Computed values

- Zr2LiN3 (space group Cmcm, No. 63): r²SCAN (remark: without LO-TO splitting) ω_max(Γ) 764 1/cm
- HfAsNBr2 (space group P2_1/m, No. 11): r²SCAN+D4 (remark: without LO-TO splitting) ω_max(Γ) 672 1/cm
- CaRa2Cl6 (space group P-62m, No. 189): r²SCAN+rVV10 (remark: without LO-TO splitting) ω_max(Γ) 236 1/cm
- BaZrF6 (space group Cmme): r²SCAN (remark: without LO-TO splitting) ω_max(Γ) 555 1/cm
- NbS2Cl2 (space group C2/m, No. 12): r²SCAN+rVV10 (remark: without LO-TO splitting) ω_max(Γ) 599 1/cm
- AlSCNCl2 (space group Pmc2_1, No. 26): r²SCAN+rVV10 (remark: without LO-TO splitting) ω_max(Γ) 2228 1/cm
- Ga3O7P (space group R3m, No. 160): r²SCAN (remark: without LO-TO splitting) ω_max(Γ) 1136 1/cm
- TaTiInN4 (space group Ima2, No. 46): r²SCAN (remark: without LO-TO splitting) ω_max(Γ) 809 1/cm
- InOOH-type scandium oxyhydroxide: r²SCAN (remark: without LO-TO splitting) ω_max(Γ) 3129 1/cm
- PbRuC4N4 (space group P2_1, No. 4): r²SCAN+rVV10 (remark: without LO-TO splitting) ω_max(Γ) 2247 1/cm
- Zn2CaAs2 (space group P-3m1, No. 164): HSE06 (remark: without LO-TO splitting) ω_max(Γ) 217 1/cm
- In2Ca3N4 (space group C2/c, No. 15): r²SCAN (remark: without LO-TO splitting) ω_max(Γ) 628 1/cm
- cubic perovskite CsCdF3 (space group Pm-3m): r²SCAN (remark: without LO-TO splitting) ω_max(Γ) 372 1/cm
- OsRuSi2 (space group P2_1, No. 4): r²SCAN (remark: without LO-TO splitting) ω_max(Γ) 466 1/cm
- Hg6K2S7 (space group P-42_1m, No. 113): r²SCAN (remark: without LO-TO splitting) ω_max(Γ) 356 1/cm
- nordenskiöldine (CaSnB2O6): r²SCAN+rVV10 (remark: without LO-TO splitting) ω_max(Γ) 1244 1/cm
- Na2SrC2O6 (space group R-3, No. 148): r²SCAN (remark: without LO-TO splitting) ω_max(Γ) 1417 1/cm
- Sn6Ba3As4S15 (space group R3m, No. 160): r²SCAN+rVV10 (remark: without LO-TO splitting) ω_max(Γ) 365 1/cm
- ScLiS2 (space group I4_1/amd, No. 141): r²SCAN (remark: without LO-TO splitting) ω_max(Γ) 301 1/cm
- sodium aluminum sulfate (NaAl(SO4)2) (space group P-3, No. 147): r²SCAN (remark: without LO-TO splitting) ω_max(Γ) 1313 1/cm
- α-Cs2MoO4 (space group Pnma): r²SCAN (remark: without LO-TO splitting) ω_max(Γ) 906 1/cm
- lead iodide (PbI2) (space group Pmmn, No. 59): r²SCAN+rVV10 (remark: without LO-TO splitting) ω_max(Γ) 125 1/cm [measured: PbI2 (layered hexagonal, P-3m1): highest zone-centre phonon 94.1 cm⁻¹ (film, 300 K, Raman)]
- AlNaSe2 (space group Fdd2, No. 43): r²SCAN+rVV10 (remark: without LO-TO splitting) ω_max(Γ) 389 1/cm
- AuLi3S2 (space group Ibam, No. 72): r²SCAN+rVV10 (remark: without LO-TO splitting) ω_max(Γ) 414 1/cm
- NaAlF4 (space group Cmcm): r²SCAN (remark: without LO-TO splitting) ω_max(Γ) 695 1/cm
- MoTiB2O8 (space group I-4m2, No. 119): r²SCAN (remark: without LO-TO splitting) ω_max(Γ) 1015 1/cm
- Li5H4F (space group R3m, No. 160): r²SCAN (remark: without LO-TO splitting) ω_max(Γ) 1144 1/cm
- Cs2BrClF2 (space group Cmmm, No. 65): r²SCAN (remark: without LO-TO splitting) ω_max(Γ) 399 1/cm
- NaCs2SbSe4 (space group I-42m, No. 121): r²SCAN+rVV10 (remark: without LO-TO splitting) ω_max(Γ) 250 1/cm
- rock-salt lead selenide: r²SCAN+rVV10 (remark: without LO-TO splitting) ω_max(Γ) 44 1/cm [measured: zone-centre TO phonon 44 cm⁻¹ (300 K)]
- half-Heusler CdLiSb: r²SCAN+rVV10 (remark: without LO-TO splitting) ω_max(Γ) 245 1/cm
- defect chalcopyrite mercury gallium selenide: r²SCAN+rVV10 (remark: without LO-TO splitting) ω_max(Γ) 261 1/cm